At the PET-OMat-S (machine-learned potential) level, In2Ga3As5 in R3m (fixed In2Ga3P5 cell) (remark: without LO-TO splitting) shows a top optical phonon of 287 cm-1. When unstrained In0.4Ga0.6As (alloy, F-43m) is measured, the highest zone-centre phonon is 260 cm⁻¹ (far-infrared reflectivity). At the PBEsol level, In2GaSb3 in Imm2 (uniaxial strain ε = +1.2% along [100]) (remark: without LO-TO splitting) shows a top optical phonon of 204 cm-1. At the PBE level, vacancy-ordered double perovskite Cs2PbCl6 (pressure: 3 GPa) (remark: without LO-TO splitting) shows a top optical phonon of 270 cm-1. At the PBE level, an isolated sheet of AlGa5Se6 (in-plane strain: -0.75%, biaxial) (remark: without LO-TO splitting) shows a top optical phonon of 383 cm-1.